HSE06 hybrid DFT gives MgLaAg<sub>2</sub>Cu<sub>2</sub> [P-3m1] (on the lattice of MgLaAg2Zn2) (remark: without LO-TO splitting) a top optical phonon of 200 cm-1.
DFT (PBEsol) gives In<sub>3</sub>Al<sub>2</sub>N<sub>3</sub>P<sub>2</sub> [Cm] an energy of formation of -0.3 eV/atom.
MACE-MPA-0 (machine-learned potential) gives K2AuBrCl3 [Amm2] a shear modulus (Hill average) of 6.20 GPa, a Young's modulus (Hill average) of 15.95 GPa, a highest zone-centre vibration of the computed cell of 250.3 cm⁻¹, an energy of mixing from K2AuBr4 and K2AuCl4 in the P4/mmm structure of 1.368 meV/atom, a Poisson's ratio (Hill average) of 0.286 and a longitudinal speed of sound in a polycrystal of 2.496 km/s.
DFT (PBEsol) predicts that CrVO4-type InVO<sub>4</sub> (remark: without LO-TO splitting) has a top optical phonon of 933 cm-1. In the lab, InVO4 (Cmcm) shows a highest zone-centre phonon of 918 cm⁻¹ (Raman).